Compound  Symmetry  Method  Remark  Result  measured
Ba(N3)2  P21/m  r2SCAN+D3  -  high-frequency dielectric constant 2.96  -
B19 TiPt  -  r2SCAN+D4  -  mean atomic volume 15.4 Å³/atom  TiPt (Pm-3m): volume = 16.26 Å³/atom (diffraction)
Cs5P5Se12  P-4  r2SCAN-L  -  formation enthalpy -0.70 eV atom⁻¹  -
ScAu  Pm-3m  revPBE  -  mean atomic volume 20.2 Å³/atom  volume = 19.14 Å³/atom (diffraction)
O'3-NaNiO2  -  HSE06+D3  -  mean atomic volume 9.4 Å³/atom  volume = 9.98 Å³/atom (diffraction)
titanite-type CaSi2O5  C2/c  r2SCAN+D3, Reuss's bound, as under hydrostatic pressure  -  bulk modulus B_0 178 GPa  bulk modulus = 178.2 GPa (titanite structure, A2/a, isothermal, high-pressure phase, K' fixed at 4, high-pressure X-ray diffraction)
perovskite YTiO3  Pnma  r2SCAN+D4  -  calculated min. direct gap 0.28 eV  band gap = 1.0 eV (orthorhombic perovskite, Mott gap)
sphalerite ZnTe  -  BEEF-vdW  -  mean atomic volume 30.2 Å³/atom  volume = 28.22 Å³/atom (diffraction)
ErBiW2O9  Pnma  HSEsol  4f levels left out  calculated energy gap 4.03 eV  -
scheelite-type BaWO4  I41/a  PBE  the highest of several in any direction  long-wavelength LO phonon frequency ω_LO 868 cm-1  -
Lu5Si3  P63/mcm  B3LYP  -  mean atomic volume 23.2 Å³/atom  volume = 22.35 Å³/atom (diffraction)
antifluorite Be2B  -  r2SCANh  -  formation enthalpy 0.08 eV atom⁻¹  formation enthalpy = -16.7 kcal/mol (298 K)